{"formula": "3C-SiC", "xc": "r2SCAN", "calculated lowest direct bandgap [eV]": 5.070, "experiment": "smallest direct gap = 6.0 eV (3C, 298 K)"}
{"formula": "Lu₂SiO₅", "sg": "P2₁/c, no. 14", "case": "-1.5% biaxial strain in the (001) plane", "xc": "PET-OMat-S (machine-learned potential)", "E(ε) − E(0) [meV/atom]": 5.787, "average in-plane normal stress (+ tensile, − compressive) [GPa]": -4.968}
{"formula": "GeHf₂C₂Sn", "sg": "P3m1, no. 156", "xc": "PBE", "electronic density of states near the Fermi level (within about 0.2 eV) [states/eV per atom]": 0.312}
{"formula": "Ag₅PS₄Cl₂", "sg": "Amm2, no. 38", "case": "+3.38% shear strain between [001] and [100]", "xc": "PBE0@PBE", "calculated Eg [eV]": 3.33, "experiment": "unstrained Ag5PS4Cl2 (Amm2): band gap = 2.71 eV (powder, UV-vis-NIR diffuse reflectance)"}
{"formula": "InS", "case": "sheet, +0.8% uniaxial strain in its plane, at right angles to a shortest lattice vector", "xc": "r2SCAN+D4", "remark": "doubtful", "orientationally averaged effective hole mass (harmonic average) [m_e]": 3.496}
{"formula": "Ga2Al3N2As3", "sg": "R3m", "xc": "PBE", "electronic density of states near the Fermi level (within about 0.2 eV) [states/eV per atom]": 0.072}
{"formula": "Al₆Ni₃Rh₂Ru", "sg": "Pmm2, no. 25", "xc": "AM05", "formation energy [eV/atom]": -0.81}
{"formula": "SC16 GaAs", "xc": "PBE", "bulk elastic modulus [GPa]": 59, "experiment": "GaAs (phase not stated): bulk modulus = 75.5 GPa (298 K, cubic, from single-crystal elastic constants)"}
{"formula": "Al₂CoLi", "sg": "Fm3̄m, no. 225", "xc": "PBE", "electronic density of states near the Fermi level (within about 0.2 eV) [states/eV per atom]": 0.557, "Fermi velocity averaged over the Fermi surface [10⁵ m/s]": 5.176, "Voigt–Reuss–Hill shear modulus [GPa]": 70.01, "modulus of elasticity (Hill average) [GPa]": 173.1, "elastic modulus C11 [GPa]": 160.4, "elastic modulus C12 [GPa]": 83.68}
{"formula": "AlScN₂", "sg": "P4/mmm, no. 123", "case": "+2.4% biaxial strain in the (100) plane, other dimensions held", "xc": "revPBE", "E(ε) − E(0) [meV/atom]": 18.56, "average in-plane normal stress (+ tensile, − compressive) [GPa]": 11.48}
{"formula": "GaIrLi₂", "sg": "F4̄3m, no. 216", "xc": "PBE", "mean atomic volume [A^3/atom]": 13.4, "experiment": "GaIrLi2 (Fm-3m): volume = 13.77 Å³/atom (diffraction)"}
{"formula": "Zr₂HfSiO₈", "sg": "C2/m, no. 12", "case": "-3% uniaxial strain along [100]", "xc": "PBEsol", "calculated Eg [eV]": 2.51}
{"formula": "Bi₄PO₄I", "sg": "C2/m, no. 12", "xc": "PBE+D3", "remark": "doubtful: the gap is so narrow that the bands may be inverted", "orientationally averaged effective hole mass (harmonic average) [m_e]": 0.351}
{"formula": "dhcp Al", "xc": "LDA", "lowest optical phonon frequency at Γ (imaginary shown as negative) [1/cm]": 81.77}
{"formula": "Mo₃WS₈", "sg": "Cm, no. 8", "xc": "GFN1-xTB (tight binding)", "remark": "doubtful: it relaxed to a cell whose proportions differ from the given one's by over 8%", "mean atomic volume [A^3/atom]": 17.4}
{"formula": "CrMoN2", "sg": "P3m1", "case": "-2% uniaxial strain along [1-100]", "xc": "PBE", "length of lattice vector a [Å]": 5.540, "unit-cell edge length c [Å]": 5.421, "ρ_calc [g/cc]": 8.009, "mean nearest-neighbour (NN) spacing [Å]": 2.045, "min. Mo–1NN distance [Å]": 2.045, "longest center-to-vertex distance in the Mo coordination polyhedron [Å]": 2.181}
{"formula": "c-HfO₂", "xc": "PBEsol", "elastic modulus C44 [GPa]": 71.18, "Poisson's ratio from the Hill-averaged bulk and shear moduli": 0.304, "aggregate compressional wave velocity VP [km s⁻¹]": 6.245, "S-wave velocity of the polycrystalline material [km s⁻¹]": 3.313, "elastic Debye temperature θD [K]": 504.1, "experiment": "HfO2 (P21/c): Debye temperature = 484 K (polycrystal, from elastic constants, from sonic-resonance elastic moduli); HfO2 (phase not stated): Poisson's ratio = 0.25 (bulk value)"}
{"formula": "PtRh", "sg": "R3̄m, no. 166", "case": "+1.2% shear strain between [1-100] and [11-20]", "xc": "r2SCAN", "electronic density of states near the Fermi level (within about 0.2 eV) [states/eV per atom]": 1.641, "Fermi velocity averaged over the Fermi surface [10⁵ m/s]": 4.395, "E(ε) − E(0) [meV/atom]": 0.604, "shear stress τ [GPa]": 1.149}
{"formula": "AlB₂As₃", "sg": "P3̄m1, no. 164", "case": "at 1.5 GPa", "xc": "PBE+D3(BJ)", "relative change in volume ΔV/V0 [%]": -2.305}
{"formula": "BiCa₃PO₈", "sg": "R3m, no. 160", "xc": "HSE06@PBE", "calculated Eg [eV]": 3.09}
{"formula": "ZrO2", "sg": "P42/nmc", "xc": "MACE-MPA-0 (machine-learned potential)", "elastic modulus C11 [GPa]": 310.0, "elastic modulus C12 [GPa]": 219.0, "elastic modulus C13 [GPa]": 64.03, "elastic modulus C33 [GPa]": 276.1, "elastic modulus C44 [GPa]": -3.73}
{"formula": "PtVGeSi", "sg": "Pm", "case": "-3% biaxial strain in the (001) plane", "xc": "PBEsol", "length of lattice vector a [Å]": 5.542, "lattice constant b [Å]": 3.163, "unit-cell edge length c [Å]": 6.598, "ρ_calc [g/cc]": 9.957, "mean nearest-neighbour (NN) spacing [Å]": 2.444, "min. Pt–1NN distance [Å]": 2.354}
{"formula": "Ga₃B₂NP₄", "sg": "R3m, no. 160", "xc": "r2SCAN", "calculated Eg [eV]": 0.00}
{"formula": "rock-salt InAs", "sg": "Fm3̄m, no. 225", "xc": "RPBE", "mean atomic volume [A^3/atom]": 24.3, "experiment": "InAs (F-43m): volume = 27.79 Å³/atom (diffraction)"}